C8H12 (#15) by HSE06+D3(BJ) (remark: doubtful) => hole mass (harmonic mean over directions) 4.825 m_e
barium lutetium tantalate (#123) by WC (remark: doubtful: it includes the strain energy of another functional's geometry) => formation energy -3.28 eV/atom
rubidium potassium sodium antimonide (RbKNaSb) (#187) by TASK => hole mass (harmonic mean over directions) 1.109 m_e
ZnWO4 (P2/c), +2% uniaxial strain along [001], other dimensions held by HSEsol => calculated smallest direct gap 4.385 eV
PdAgZnCd (F-43m) by PBEsol => lowest optical phonon at the zone centre (negative if imaginary) 112.0 cm⁻¹
Au-Cd compound AuCd2 (#71) by PET-OMat-S (machine-learned potential) => volume 20.6 Å³/atom
Os-Ru-Rh compound OsRuRh8 (#10), -1% biaxial strain in the (100) plane by OFR2 (remark: doubtful: the average over energy may be far from the value at the Fermi level itself, and can even change the other way) => density of states within about 0.2 eV of the Fermi level 1.154 states/eV per atom
lead diselenide (#225) by r2SCAN => density 6.849 g/cm³, mean distance to the nearest neighbour 3.064 Å, lattice constant a 7.075 Å, mean distance from the Se site to its 4 nearest neighbours 3.064 Å
ordered In0.75Ga0.25P (#38), +1.5% biaxial strain in the (001) plane by r2SCAN => longest distance from P to its first shell of neighbours 2.585 Å, strain normal to the (001) plane -1.561 %
gamma-manganese sulfide, spins up-up-down-down by PBEsol => net magnetic moment 0.00 μB/atom
AsBiSb2Ti4 (#10), on the lattice of Sc4AsSb2Bi by MS-B86bl => density of states within about 0.2 eV of the Fermi level 0.806 states/eV per atom
Ge5Mg2O8Zn (#99), at 2 GPa by r2SCAN+rVV10 => change in volume -4.738 %
AgHgIS (#51), +1.6% biaxial strain in the (001) plane by SCAN => calculated smallest direct gap 1.712 eV
YRh2Al2 (I4/mmm) by HSE06 => volume 17.6 Å³/atom
BeSeTe2Zn2 (#8) by HSE06 => calculated band gap 2.36 eV
carbon disulfide (#60) by SCAN+rVV10 (remark: doubtful) => mean electron effective mass 1.62 m_e
BrCl5Cs2Si (#107) by HSE06 => calculated smallest direct gap 4.334 eV, hole mass (harmonic mean over directions) 1.813 m_e
molybdenum titanium nitride (MoTi4N5) (#139) by PBEsol => volume 9.4 Å³/atom
CaC2 (P42/mnm) by r2SCAN => calculated band gap 2.26 eV
ordered Ga0.375Al0.625As (#8), +1.5% uniaxial strain along [001] by GFN1-xTB (tight binding) => volume 22.7 Å³/atom
cesium uranium silver selenide (CsUAgSe3) (#63) by AM05 => net magnetic moment 0.33 μB/atom
ordered Sr0.2Ba0.8O (#12) by PBEsol => mean distance from the Ba site to its 6 nearest neighbours 2.733 Å
Ti-W-Al compound Ti2WAl3 (#65) by HSE06 => density of states within about 0.2 eV of the Fermi level 0.520 states/eV per atom
Cr3N2 (R-3c) by SevenNet-0 (machine-learned potential) => volume 9.2 Å³/atom
lanthanum zinc nitride (La3ZnN) (#123) by PBEsol => elastic constant C33 104.2 GPa, elastic constant C44 37.63 GPa, Poisson's ratio (Hill average) 0.276, longitudinal speed of sound in a polycrystal 3.857 km/s, transverse speed of sound in a polycrystal 2.145 km/s, elastic Debye temperature 248.8 K
C5H13O3P (#14) by SevenNet-0+D3(BJ) (machine-learned potential) => volume 9.0 Å³/atom; vs measured: volume 8.98 Å³/atom (100 K, diffraction)
C2SiV (#156), +0.5% uniaxial strain along [11-20] by LDA => density of states within about 0.4 eV of the Fermi level 0.396 states/eV per atom
Ni2CuSn (P4/mmm) by LDA => formation energy -0.16 eV/atom
barium molybdenum bismuth oxide (BaMoBiO6) (#149) by PBEsol => formation energy -1.91 eV/atom
tantalum tungsten carbide (TaWC2) (#44) by MACE-MPA-0 (machine-learned potential) => formation energy -0.21 eV/atom
ordered Ga0.625Al0.375P (#38) by DD-PBE0 => calculated band gap 2.13 eV
MoS2Se2Ti (#156), +3% uniaxial strain along [11-20], other dimensions held by rVV10 => density of states within about 0.2 eV of the Fermi level 0.353 states/eV per atom, energy relative to the unstrained cell 7.662 meV/atom, uniaxial stress, positive in tension 4.099 GPa